Q: What does r²SCAN give for cubic PdIrZrSc (space group F-43m, no. 216)?
A: The Im ε_inter at ħω = 3 eV is 7.3 and the Im ε_inter at ħω = 5 eV is 13.

Q: What does r²SCAN give for orthorhombic GaHfPd2 (space group Pmmn, no. 59)?
A: The zz component of the Pd electric-field-gradient tensor in its principal axis system is -2.35 ×10²¹ V/m², the quadrupole asymmetry parameter for palladium is 0.27, the size of the Pd NMR quadrupolar coupling CQ is 37.5 MHz, the highest ν_NQR(Pd) is 11.1 MHz, the zz component of the Hf electric-field-gradient tensor in its principal axis system is -4.39 ×10²¹ V/m² and the quadrupole asymmetry parameter for hafnium is 0.58.

Q: What does r²SCAN give for tetragonal AlZnIr2Fe2Hf2 (space group P-4m2, no. 115)?
A: The per-atom electron population of the occupied Zn(3d) states is 9.9, the mean energy of the filled zinc 3d states measured from the Fermi level is -7.19 eV, the per-atom electron population of the occupied Al(3p) states is 2.5 and the mean energy of the filled aluminum 3p states measured from the Fermi level is -3.67 eV.

Task: estimate the r²SCAN result for SrCaSn2 (space group Pmc21).
Answer: cell volume per atom 32.7 Å^3/atom

Q: What does r²SCAN give for orthorhombic Pt6ZrSc5 (space group Immm, no. 71)?
A: The per-atom electron population of the occupied Sc(3d) states is 1.8, the mean energy of the filled scandium 3d states measured from the Fermi level is -3.09 eV, the per-atom electron population of the occupied Zr(4d) states is 3.0, the mean energy of the filled zirconium 4d states measured from the Fermi level is -3.46 eV, the per-atom electron population of the occupied Pt(5d) states is 9.0 and the mean energy of the filled platinum 5d states measured from the Fermi level is -3.89 eV.

Q: What does r²SCAN give for orthorhombic Ga2PtMgCa (space group Imm2, no. 44)?
A: The total DOS at the Fermi energy calculated with SOC is 0.51 per eV per atom.

Q: What does r2SCAN+rVV10 give for orthorhombic chromium ditelluride (CrTe2) (space group Cmce, no. 64)?
A: The saturation magnetisation μ_0M_s is 0.37 T and the spin polarization at EF is 30 %.
Experiment gives CrTe2 (P-3m1) a saturation moment per atom of 0.7 μB (magnetisation).

Q: What does r2SCAN+rVV10 give for orthorhombic ThCuRbTe3 (space group Cmcm, no. 63)?
A: The cell volume per atom is 34.0 Å^3/atom.